Simulation summary

Compound  Space group  measured  Functional  Remark  Result
Ba2La2NiW2O12  R-3m  -  r2SCAN+U  -  hydrostatic pressure coefficient of the energy gap -9.8 meV/GPa; calculated V(dE_g/dV) 1.21 eV; calculated derivative of the smallest direct gap with respect to ln V 1.11 eV; fractional change in magnetic moment per fractional change in volume -0.04; hydrostatic bulk modulus 124 GPa
monoclinic Na3Tl2InO6  C2/m  -  r2SCAN  -  hydrostatic pressure coefficient of the energy gap 31.2 meV/GPa; calculated V(dE_g/dV) -2.82 eV; calculated derivative of the smallest direct gap with respect to ln V -3.26 eV; hydrostatic bulk modulus 90.4 GPa
triclinic Fe2GeO5  P-1  -  r2SCAN+U  -  hydrostatic pressure coefficient of the energy gap 2.8 meV/GPa; calculated V(dE_g/dV) -0.40 eV; calculated derivative of the smallest direct gap with respect to ln V 0.56 eV; fractional change in magnetic moment per fractional change in volume 0.04; hydrostatic bulk modulus 142 GPa
cubic LiYPtSn  F-43m  -  r2SCAN  -  hydrostatic pressure coefficient of the energy gap 24.9 meV/GPa; calculated V(dE_g/dV) -2.54 eV; calculated derivative of the smallest direct gap with respect to ln V -2.84 eV; hydrostatic bulk modulus 102 GPa
rhombohedral RbHoSe2  R-3m  -  r2SCAN+rVV10  4f levels left out  hydrostatic pressure coefficient of the energy gap -56.0 meV/GPa; calculated V(dE_g/dV) 2.39 eV; calculated derivative of the smallest direct gap with respect to ln V 2.33 eV; hydrostatic bulk modulus 42.8 GPa
YCuF5  C2/c  -  r2SCAN  -  hydrostatic pressure coefficient of the energy gap -14.4 meV/GPa; calculated V(dE_g/dV) 1.16 eV; calculated derivative of the smallest direct gap with respect to ln V 1.11 eV; fractional change in magnetic moment per fractional change in volume 0.05; hydrostatic bulk modulus 80.8 GPa
Li2TiSiO5  P4/nmm  -  r2SCAN  -  hydrostatic pressure coefficient of the energy gap 18.4 meV/GPa; calculated V(dE_g/dV) -1.95 eV; calculated derivative of the smallest direct gap with respect to ln V -2.59 eV; hydrostatic bulk modulus 106 GPa
dolomite-type MnSn(BO3)2  -  -  r2SCAN+U  -  hydrostatic pressure coefficient of the energy gap -1.7 meV/GPa; calculated V(dE_g/dV) 0.25 eV; calculated derivative of the smallest direct gap with respect to ln V 0.25 eV; fractional change in magnetic moment per fractional change in volume 0.03; hydrostatic bulk modulus 146 GPa
As4S4  C2/c  bulk modulus = 10.9 GPa (single crystal, high-pressure single-crystal X-ray diffraction)  r2SCAN+rVV10  -  hydrostatic pressure coefficient of the energy gap -205 meV/GPa; calculated V(dE_g/dV) 2.73 eV; calculated derivative of the smallest direct gap with respect to ln V 2.69 eV; hydrostatic bulk modulus 13.3 GPa
tetragonal SbF3  P4/nmm  -  r2SCAN+rVV10  -  hydrostatic pressure coefficient of the energy gap -115 meV/GPa; calculated V(dE_g/dV) 2.12 eV; calculated derivative of the smallest direct gap with respect to ln V 2.12 eV; hydrostatic bulk modulus 18.5 GPa
La2ScGaO6  P21/c  -  r2SCAN  -  hydrostatic pressure coefficient of the energy gap 11.4 meV/GPa; calculated V(dE_g/dV) -1.98 eV; calculated derivative of the smallest direct gap with respect to ln V -1.98 eV; hydrostatic bulk modulus 173 GPa
K2ZnCr2O8·2H2O  C2/c  -  r2SCAN  -  hydrostatic pressure coefficient of the energy gap -3.3 meV/GPa; calculated V(dE_g/dV) 0.10 eV; calculated derivative of the smallest direct gap with respect to ln V 0.11 eV; hydrostatic bulk modulus 31.5 GPa
trigonal BaCu2SiSe4  P3221  -  r2SCAN  -  hydrostatic pressure coefficient of the energy gap 79.8 meV/GPa; calculated V(dE_g/dV) -4.27 eV; calculated derivative of the smallest direct gap with respect to ln V -4.23 eV; hydrostatic bulk modulus 53.5 GPa
CaScAlSiO6  C2  -  r2SCAN  -  hydrostatic pressure coefficient of the energy gap 19.6 meV/GPa; calculated V(dE_g/dV) -2.20 eV; calculated derivative of the smallest direct gap with respect to ln V -2.62 eV; hydrostatic bulk modulus 112 GPa
sulvanite-type Cu3VTe4  -  -  r2SCAN+rVV10  -  hydrostatic pressure coefficient of the energy gap -12.7 meV/GPa; calculated V(dE_g/dV) 0.47 eV; calculated derivative of the smallest direct gap with respect to ln V -0.10 eV; hydrostatic bulk modulus 37.0 GPa
monoclinic Sr3CaSn4O12  Pm  -  r2SCAN  -  hydrostatic pressure coefficient of the energy gap 65.1 meV/GPa; calculated V(dE_g/dV) -10.6 eV; calculated derivative of the smallest direct gap with respect to ln V -10.7 eV; hydrostatic bulk modulus 163 GPa